Simulation summary

phonons alone in r2SCAN, at 300 K predicts that YNi2Si2 (space group I4/mmm) has an electron mean free path λ at room temperature (r2SCAN) of 7.3 nm.
r2SCAN gives tetragonal lithium palladium hydride Li4PdH4 (space group P4/mmm) a net magnetization of 0.00 Bohr magnetons per atom.
r2SCAN predicts that tetragonal Cd1 F12 Ge2 K2 (space group I-4) has a computed VBM–CBM gap of 6.06 eV.
r2SCAN predicts that tetragonal intermetallic Li2Al3 (space group I41/amd) has a density ρ of 1.73 g/cc, a decomposition energy ΔEd (compound minus competing phases) of 81 meV/atom, a cohesive energy (E_coh) of 2.86 eV/atom and a Fermi-level density of states of 0.27 per eV per atom.
r2SCAN predicts that cubic calcium iridium hydride Ca2IrH6 (space group Fm-3m) has a net magnetization of 0.00 Bohr magnetons per atom.
r2SCAN+rVV10 predicts that trigonal barium gallium hydride BaGa2H2 (space group P-3m1) has a mean atomic volume of 17.2 Å3/atom. As measured, it has a volume of 17.40 Å³/atom (diffraction).
r2SCAN predicts that rhombohedral potassium molybdenum arsenide K2MoAs2 (space group R-3) has a fraction of incident solar radiation absorbed by a flat surface of 67 %, a daylight transmittance at a film thickness of 200 nm of 1 %, a ratio of the two largest principal plasma energies (smaller/larger) of 0.29, a reflectance at 555 nm of 32 %, a quasi-static Q_LSPR (−ε1/ε2) at 555 nm of 0.00 and a ΔR between polarizations at 555 nm of 10 points.
r2SCAN gives NbIn (space group P4/nmm) a formation energy of 0.00 eV/atom.
r2SCAN, for the best-conducting or the mean polarisation gives cubic magnesium antimonide Mg2Sb (space group F-43m) a photon energy for an interband contribution of 1 to the imaginary permittivity (light polarized along the best-conducting direction or polarization-averaged) of 0.99 eV and an energy of the first plasmon for the polarisation of highest conductivity or averaged over polarisations of 1.41 eV.
r2SCAN+rVV10 gives KNa2AlF6 (space group Fm-3m) a net magnetization of 0.00 Bohr magnetons per atom.
DD-r2SCANH with spin-orbit coupling gives LaAgTa2O7 (space group I-4m2) a computed VBM–CBM gap of 3.67 eV.
Boltzmann equation in PET-MAD, on a structure that the potential relaxed and DFT didn't predicts that Mg2HfTiN4 (space group R-3m) (temperature: 300) has a κC/(κP + κC) at room temperature (phonon BTE, ML potential) of 13 %, a Γ_4ph/Γ_total of heat-carrying modes (300 K, BTE, ML potential) of 15 % and a κ-weighted median phonon MFP (MLIP, BTE, 300 K) of 8.0 nm.
HSE06 predicts that LiAl(CN2)2 (space group C2/m) has a formation energy of -0.51 eV/atom.
r2SCAN gives orthorhombic lithium calcium silver arsenide LiCa2AgAs2 (space group Pmc21) a mean atomic volume of 21.1 Å3/atom.
r2SCAN, of the electrons alone, at long wavelengths gives trigonal As1 I1 Te1 (space group P3m1) an optical birefringence of 1.260 and an index of refraction of 3.937.
PBEsol gives ZrGeO4 (space group I41/amd) a density ρ of 5.37 g/cc.